Simulation summary

Er2RhSi3 (Fmmm) by r2SCAN+rVV10 -> volume 18.5 Å³ per atom [lab value: Er2RhSi3 (P-62c): volume 18.24 Å³/atom (diffraction)]
tetragonal MgZn13P4Se8 (#111) by r2SCAN+rVV10 -> formation energy -0.62 eV per atom
trigonal Li2Cu8Sn3 (#164) by r2SCAN+rVV10 -> net magnetic moment 0.00 μB per atom
(331)-oriented cubic V3Co4Be7Si surface (#225) by DFT (r2SCAN) -> surface energy 2.97 J/m²